Crystal; Symmetry; Theory; Volume [Å³/atom]; experimental value
rhombohedral Al2 Ga2 In1 Sb5; R3m, No. 160; PBEsol; 30.1; -
cubic Ge; Ia-3, No. 206; PET-OMat-S (machine-learned potential); 21.8; Ge (Fd-3m): volume = 22.64 Å³/atom (298 K, diffraction)